First-principles data

orthorhombic PbFeO(BO$_3$) (space group Pnma) was studied in LDA, Reuss's bound, as under hydrostatic pressure, where its bulk modulus equals 119 GPa. Experimentally, RuSb2 (Pnnm) has a formation enthalpy of -50.4 kJ/mol, or -0.174 eV per atom (give or take 0.016, by direct synthesis calorimetry). marcasite-type RuSb2 (space group Pnnm) was studied in r2SCAN0, where its formation enthalpy equals -0.51 eV atom⁻¹.